Experiment gives unstrained Cs2UO2Cl4 (C2/m) a volume of 28.39 Å³/atom (20 K, diffraction). r2SCAN+D4 predicts that cesium uranyl chloride (No. 12) (under biaxial strain of +2.25% in the (001) plane) has an atomic volume of 29.8 A^3/atom.

r2SCAN gives Ti3Au3Zn3Al2Ga (P-1) (P-1 order with 56% unlike pairs) an atomic volume of 15.6 A^3/atom.

PBEsol gives NiTiY (No. 62) an atomic volume of 18.4 A^3/atom.

CHGNet 0.3.0 (machine-learned potential) gives Ge$_{2}$Pd (No. 64) (+1.5% uniaxial deformation along [001]) an atomic volume of 17.7 A^3/atom.